Simulation summary

| crystal | space group | case | experimental value | theory | remark | computed band gap [eV] |
|---|---|---|---|---|---|---|
| WC-type molybdenum phosphide | - | +1% isotropic strain within the (0001) plane | unstrained MoP (P-6m2): band gap = 0 eV (a metal, no gap) | HSE06 hybrid DFT | - | 0.0 |
| B5P2AsBi2 | C2, no. 5 | - | - | optB86b-vdW | - | 0.9 |
| LaAg3Si2 | Cmmm, no. 65 | using the LaAg3Al2 cell parameters | - | HSE06 hybrid DFT | - | 0.0 |
| HfSnPt3Se10 | P3m1 | at 1.5 GPa | - | rVV10 | - | 0.0 |
| AgAlSe2O8 | C2/m, no. 12 | - | - | HSE06 hybrid DFT | - | 3.8 |
| Y2ZnSb4 | P-4m2 | - | - | DFT (PBEsol) | - | 0.0 |
| ordered K0.5Na0.5SnBi | P4mm, no. 99 | - | - | HSE06 hybrid DFT | - | 0.0 |
| KAg3ZrSe4 | P-43m | - | - | HISS | - | 2.4 |
| RbTl2NbSe4 | I-42m, no. 121 | under 1 GPa pressure | - | r2SCAN meta-GGA | - | 2.1 |
| CaSnS3 | R-3c, no. 167 | - | CaSnS3 (orthorhombic, Pnma): band gap = 1.72 eV (film) | r2SCANh+SOC | - | 1.2 |
| Au3Zn | Cmmm, no. 65 | - | - | r2SCAN+D3(BJ)-ATM+SOC | doubtful: it relaxed to a cell whose proportions differ from the given one's by over 8% | 0.0 |
| SrMgPd2Ga | I-4m2, no. 119 | - | - | HSE06 hybrid DFT | - | 0.0 |
| AlB3N4 | P-43m | -1% uniaxial strain along [110] | - | HSE06 hybrid DFT | - | 4.9 |
| ordered SnS1.5Se0.5 | P-3m1, no. 164 | - | - | HSE06+D3(BJ) | - | 2.0 |
| diphosphorus trisulfide | P-1, no. 2 | using the As2S3 cell parameters | - | M06-SX | - | 3.0 |
| FePt3B2 | Fmm2, no. 42 | - | - | optB88-vdW | - | 0.0 |
| TaNi2 | Cmmm, no. 65 | - | - | HSEsol | - | 0.0 |
| Ba2GaO3Cl | P4/nmm, no. 129 | using the Ba2ScO3Cl cell parameters | - | r2SCAN meta-GGA | - | 2.1 |
| NbZrAg | I4mm | on the lattice of HfZrAg | - | optPBE-vdW | - | 0.0 |
| Sc6Tl2InS3 | C2/m, no. 12 | - | - | DFT-LDA | - | 0.0 |
| ZrPtPdAu | Pmmm, no. 47 | - | - | HSE06 hybrid DFT | doubtful: it relaxed to a cell whose proportions differ from the given one's by over 8% | 0.0 |
| Mn2CoGa | P4mm, no. 99 | using the Mn2CoAl cell parameters | unstrained Mn2CoGa (F-43m): band gap = 0 eV (metallic, no gap) | HSE06 hybrid DFT | doubtful: it relaxed to a cell whose proportions differ from the given one's by over 8% | 0.0 |
| AlGaSe4 | P1 | - | - | HSE06+D3(BJ) | - | 1.7 |
| fergusonite yttrium tantalate | C2/c, no. 15 | - | optical gap = 5.0 eV (single crystal, absorption edge from Tauc plots of polarized transmittance) | evGW0@r2SCAN | - | 6.3 |